Simulation summary

At the HSE06, corrected for spin-orbit coupling level, BiMg2VO6 (Pnma) shows an enthalpy of formation of -2.3 eV atom⁻¹.
According to optB88-vdW, hexagonal Co2Al5 (P63/mmc) has an enthalpy of formation of -0.5 eV atom⁻¹. When Co2Al5 (P63/mmc) is measured, the formation enthalpy is -70 kcal/mol (298 K).
At the BLYP level, TiOBr (Pmmn) (remark: it relaxed far from the starting structure) shows an enthalpy of formation of -2.2 eV atom⁻¹.
According to r²SCAN+D4, tetragonal CuAlTe2 (I-42d) has an enthalpy of formation of -0.4 eV atom⁻¹.
According to BEEF-vdW, with its ensemble's spread, zinc blende BP (F-43m) has an enthalpy of formation of -0.4 eV atom⁻¹. Experimentally, it has a formation enthalpy of -115.5 kJ/mol (298 K, fluorine combustion calorimetry).
According to r²SCAN, orthorhombic Cs2AgF4 (Cmce) has an enthalpy of formation of -2.3 eV atom⁻¹.
According to MS2, Zr5Ge3 (P63/mcm) has an enthalpy of formation of -0.9 eV atom⁻¹.
According to revPBE, L12 ScAl3 (Pm-3m) has an enthalpy of formation of -0.4 eV atom⁻¹. In the lab, ScAl3 (Pm-3m) shows a formation enthalpy of -174 kJ/mol (L12 ordered cubic, 300 K).
According to PBE+D3, rock salt YS (Fm-3m) has an enthalpy of formation of -2.2 eV atom⁻¹.
At the HSE06, corrected for spin-orbit coupling level, B1 LaSb shows an enthalpy of formation of -1.5 eV atom⁻¹. Experiment gives it a formation enthalpy of -70.8 kcal/mol, or -1.54 eV/atom (NaCl type).
According to r²SCANh, perovskite BaZrS3 (Pnma) has an enthalpy of formation of -2.2 eV atom⁻¹.
According to HSE06, CsCl-type ScAu has an enthalpy of formation of -0.8 eV atom⁻¹. As measured, it has a formation enthalpy of -152 kJ/mol.